With DFT (r2SCAN), we obtain for Cu2Hf2In2SSe5 (Pm, #6) a theoretical band gap of 0.59 eV. Calculations on the (110) CuLa4Mg surface (P4/mmm, #123) (10.4 Å thin film) with hybrid DFT (HSE06) yield a theoretical band gap of 0.00 eV. With r2SCAN+rVV10, we obtain for the (100) Au2Sc2Zn3 surface (C2/m, #12) (13.2 Å thin film) a theoretical band gap of 0.00 eV. With hybrid DFT (HSE06), we obtain for Li9Sb2As (Immm) a theoretical band gap of 1.29 eV. Calculations on ordered Al2Se1.5S1.5 (Cm, #8) with DD-r2SCANH yield a theoretical band gap of 3.72 eV. Calculations on Al4GePt (P4/mmm, #123) with HISS+SOC yield a theoretical band gap of 0.00 eV. With DFT-PBEsol, we obtain for the (11-20) Co3FeNi3 surface (R3m, #160) (6.1 Å thin film) a theoretical band gap of 0.00 eV. Calculations on the (010) surface of BaPd2SnSb (P21/m) (9.3 Å film) with HISS yield a theoretical band gap of 0.00 eV. With DFT (r2SCAN), we obtain for the (110) ordered Cd0.5Zn0.5Te surface (Pmc2_1, #26) (7.7 Å thin film) a theoretical band gap of 1.98 eV. With HSE03, we obtain for a (110) surface slab of F6PbZr (around 9 angstroms thick, outermost fluorine swapped out for hydrogen) a theoretical band gap of 3.88 eV. Calculations on the (11-20) surface of LiSn3BiTe5 (R3m) (4.4 Å film) with HSEsol yield a theoretical band gap of 1.52 eV. Calculations on a (010) surface slab of CaMgO2 (around 9 angstroms thick, outermost magnesium swapped out for cadmium) with hybrid DFT (HSE06) yield a theoretical band gap of 3.29 eV. With SOGGA, we obtain for the (010) AgITe surface (C2/m, #12) (6.3 Å thin film) a theoretical band gap of 0.00 eV. With hybrid DFT (HSE06), we obtain for MgHgSe2 (Cm) a theoretical band gap of 1.48 eV. Calculations on the (100) surface of Ru2CuAl3 (P4/nmm) (6.3 Å film) with HSE12s yield a theoretical band gap of 0.00 eV. With DFT (LDA), we obtain for the (100) Al2AsIn3Sb4 surface (C2, #5) (5.0 Å thin film) a theoretical band gap of 0.84 eV. In experiments on GePb4Se5 (alloy, Fm-3m), the band gap is 0.35 eV (300 K). Calculations on GePb4Se5 (I4, #79) with HSEsol yield a theoretical band gap of 0.92 eV. Calculations on the (110) Li4O5U surface (I4/m, #87) (4.7 Å thin film) with PBEsol+SOC yield a theoretical band gap of 1.75 eV. Calculations on the (100) CrB-type GaLa surface (Cmcm, #63) (4.5 Å thin film) with hybrid DFT (HSE06) yield a theoretical band gap of 0.00 eV. Calculations on the (110) Cd2OTe surface (I-42d, #122) (6.1 Å thin film) with N12-SX yield a theoretical band gap of 1.73 eV. With hybrid DFT (HSE06), we obtain for the (010) MgPd4Pt surface (Cmmm, #65) (5.8 Å thin film) a theoretical band gap of 0.00 eV. With HSE06+D3(BJ), we obtain for In8S3Se3Te2 (Cm, #8) a theoretical band gap of 1.15 eV. Calculations on Br2Cs3ORb (Immm, #71) with vdW-DF-C09 yield a theoretical band gap of 0.61 eV. With DFT (LDA), we obtain for the (10-10) surface of Cd6S2Se3Te (P31m) (12.9 Å film) a theoretical band gap of 1.23 eV. Calculations on the (100) surface of TiV5 (Cmmm) (6.5 Å film) with hybrid DFT (HSE06) yield a theoretical band gap of 0.00 eV. With hybrid DFT (HSE06), we obtain for a (10-10) film of Pd2AuCuSn4 (about 11 Å thick, with Pb for the outermost Sn) a theoretical band gap of 0.00 eV. Calculations on the (100) AgInSrZn2 surface (Imm2, #44) (4.3 Å thin film) with hybrid DFT (HSE06) yield a theoretical band gap of 0.00 eV. With hybrid DFT (HSE06), we obtain for the (10-10) surface of Ti2CoGa3 (P63/mmc) (8.7 Å film) a theoretical band gap of 0.00 eV. Calculations on tolovkite (IrSSb) with hybrid DFT (HSE06) yield a theoretical band gap of 2.22 eV. With MS-PBEl, we obtain for the (100) Ba2CuO3 surface (Immm, #71) (3.8 Å thin film) a theoretical band gap of 0.00 eV. With hybrid DFT (HSE06), we obtain for WMo2STe5 (Cm) a theoretical band gap of 1.23 eV. With PBEsol+DMFT, we obtain for MgNi5AsP (C2/c) a theoretical band gap of 0.00 eV.